DFT results

Heusler Ga₂RhLi by revPBE => density of states within about 0.2 eV of the Fermi energy 0.405 states/eV per atom, average vF 7.933 10⁵ m/s
hexagonal manganese antimonide, (0001) in-plane biaxial strain of -1% by GGA-PBE => density of states within about 0.2 eV of the Fermi energy 0.620 states/eV per atom, degree of spin polarisation around EF -11.01 %, largest local spin magnetic moment μ_spin 3.184 μB, E_strain 1.575 meV/atom, mean in-plane normal stress in the tension-positive convention -1.157 GPa [expt.: unstrained MnSb (NiAs type, P63/mmc): ordered moment 3.3 μB (powder, for Mn, 293 K, magnetic form factor extrapolated to zero scattering vector, neutron diffraction)]
Mn₂LiSe₄ (Fd3̄m) by GGA-PBE => volume per atom 21.1 Å^3/atom
ordered AlP₀.₂₅As₀.₇₅ (I4̄2m), keeping the Ga₄PAs₃ lattice by GGA-PBE => average distance from each atom to its closest neighbor 2.434 Å, mean bond length between the Al site and its 4 nearest neighbours 2.462 Å
AlGaInP₃ (Cm) by GGA-PBEsol => a-axis length 13.11 Å, b 3.949 Å, lattice constant c 5.597 Å, calculated density 3.859 g/cm³, average distance from each atom to its closest neighbor 2.385 Å, ∠(a, c) of the conventional cell 115.2 deg
titanium dioxide(B) (C2/m) by GFN1-xTB (tight binding) => volume per atom 10.6 Å^3/atom [expt.: TiO2 (P42/mnm): volume 10.41 Å³/atom (diffraction)]
Ir₃Hf (Pm3̄m) by optB88-vdW => C44 201.7 GPa, νH 0.271, polycrystalline P-wave velocity 4.918 km s⁻¹, transverse sound velocity vt of the polycrystalline aggregate 2.758 km s⁻¹, elastic Debye temperature θD 365.3 K
Sr2SnZrO6 (I4/m) by GGA-PBEsol => electron band mass 0.52 mₑ